According to DFT-PBEsol, lithium titanium phosphide (Li5TiP3) [P-1] has an a of 5.850 Å, a b-axis length of 7.132 Å and a lattice parameter c of 8.188 Å.
According to DFT-PBE, Al substituting for Si (site 1 of 3) in SnSiGe2 [Pm] (1 in 6) has an a of 7.243 Å, a b-axis length of 4.179 Å, a lattice parameter c of 10.30 Å, an average distance from the dopant site to its 4 nearest neighbors of 2.509 Å and a change in average atomic volume of 0.637 %.
According to DFT-PBEsol, phosphorus at the germanium position (next to 4 Si) in Si7C3Ge4 [R3m] (8.33% P substitution) has an a of 3.542 Å, a lattice parameter c of 63.35 Å, an average distance from the dopant site to its 4 nearest neighbors of 2.246 Å and a change in average atomic volume of -0.997 %.
At the DFT-PBEsol level, Si3GeO8 [C2/m] shows an a of 8.472 Å, a b-axis length of 5.460 Å, a lattice parameter c of 4.248 Å, a calculated density of 4.815 g/cm3, an average distance from each atom to its closest neighbor of 1.775 Å and an angle between the a and c axes of the conventional cell of 90.45 deg.
According to DFT-PBEsol, FePdAs2Se2 [P21] has an a of 5.846 Å, a b-axis length of 5.842 Å, a lattice parameter c of 5.863 Å, a calculated density of 7.796 g/cm3, an average distance from each atom to its closest neighbor of 2.353 Å and an angle between the a and c axes of the conventional cell of 90.55 deg.
At the DFT-PBEsol level, AuCo2Sn [P-6m2] shows an a of 3.994 Å and a lattice parameter c of 4.679 Å.
At the rev-vdW-DF2 level, NiTe2 (nickel ditelluride) [C2/m] (-0.75% biaxial strain in the (10-10) plane) shows an a of 6.810 Å, a b-axis length of 3.808 Å and a lattice parameter c of 5.083 Å.
At the r2SCAN+D3(BJ) level, Sb substituting for Te (site 3 of 5) in W2Mo2Se3Te5 [Pm] (10% Sb) shows an a of 6.161 Å, a b-axis length of 3.406 Å, a lattice parameter c of 13.57 Å, an average distance from the dopant site to its 3 nearest neighbors of 2.739 Å and a change in average atomic volume of -1.200 %.
At the DFT-PBEsol level, WO3 (tungstic oxide) [P4/nmm] shows an a of 5.338 Å and a lattice parameter c of 3.914 Å. In experiments on it, a = 5.25, c = 3.915 Å (α (tetragonal), phase stable 720 to 900 C).
At the DFT-PBEsol level, GeSiN2O [Cm] shows an a of 5.637 Å, a b-axis length of 9.111 Å and a lattice parameter c of 4.994 Å.
According to DFT-PBEsol, tin at the antimony position in indium aluminum antimonide (InAlSb2) [P-4m2] (25% Sn-doped, under -2.25% (001) epitaxial strain) has an a of 4.372 Å, a lattice parameter c of 6.598 Å, an average distance from the dopant site to its 4 nearest neighbors of 2.723 Å and a change in average atomic volume of 1.612 %.
According to DFT (r2SCAN), calcium palladium germanide (CaPd2Ge2) [I4/mmm] has an a of 4.297 Å and a lattice parameter c of 10.17 Å. Measurements on it find a = 4.322, c = 9.967 Å (ThCr2Si2-type tetragonal, 300 K, powder XRD).
At the DFT (r2SCAN) level, sulfur at the nitrogen position (next to 5 Nb and 1 Ta) in tantalum niobium nitride (TaNb2N3) [Pmn21] (16.7% S substitution) shows an a of 3.006 Å, a b-axis length of 8.861 Å, a lattice parameter c of 5.230 Å, an average distance from the dopant site to its 6 nearest neighbors of 2.382 Å and a change in average atomic volume of 7.042 %.
According to DFT (r2SCAN), antimony at the germanium position in Ge2SiC [P-4m2] (sublattice concentration 1/16) has an a of 3.608 Å, a lattice parameter c of 5.151 Å, an average distance from the dopant site to its 4 nearest neighbors of 2.373 Å and a change in average atomic volume of 2.188 %.
According to PBE+D3(BJ), Sb2Te3 (antimony tritelluride) [R-3m] (-1% biaxial strain in the (0001) plane) has an a of 4.229 Å and a lattice parameter c of 30.55 Å. Measurements on unstrained Sb2Te3 (hexagonal, R-3m) find a = 4.25, c = 30.48 Å.
At the DFT-PBEsol level, SnSiO4 [P2] shows an a of 5.744 Å, a b-axis length of 5.271 Å, a lattice parameter c of 8.400 Å and an angle between the a and c axes of the conventional cell of 98.09 deg.
At the PBE+D3(BJ) level, W3MoS4Se4 [P3m1] shows an a of 3.213 Å and a lattice parameter c of 24.93 Å.
According to DFT-PBE, lead at the aluminum position in copper zinc aluminum selenide (CuZn2AlSe4) [I-42m] (sublattice concentration 1/4) has an a of 5.740 Å, a lattice parameter c of 11.49 Å, an average distance from the dopant site to its 4 nearest neighbors of 2.789 Å and a change in average atomic volume of 3.104 %.
According to PBE+D3(BJ), HfO2 (hafnium dioxide) [P-3m1] has an a of 3.227 Å and a lattice parameter c of 4.635 Å.
According to DFT-PBEsol, nickel gallium arsenide (Ni2GaAs) [Pmc21] has an a of 3.515 Å, a b-axis length of 5.676 Å, a lattice parameter c of 5.285 Å, a calculated density of 8.254 g/cm3, an average distance from each atom to its closest neighbor of 2.329 Å and a shortest interatomic distance d_min of 2.297 Å.
At the DFT-PBEsol level, spinel CuTi2S4 [Fd-3m] shows an a of 9.874 Å. As measured, it has a = 9.999 Å (cubic spinel, powder XRD).
At the DFT (r2SCAN) level, SnGe2SiO8 [P2] shows an a of 4.393 Å, a b-axis length of 5.350 Å and a lattice parameter c of 4.820 Å.
At the DFT (r2SCAN) level, carbon at the nitrogen position in delta-tungsten mononitride (sublattice concentration 1/18) shows an a of 2.867 Å, a lattice parameter c of 2.883 Å, an average distance from the dopant site to its 6 nearest neighbors of 2.179 Å and a change in average atomic volume of 0.081 %.
At the DFT-PBE level, Cd6SSe4Te [P3m1] shows an a of 4.399 Å and a lattice parameter c of 21.58 Å.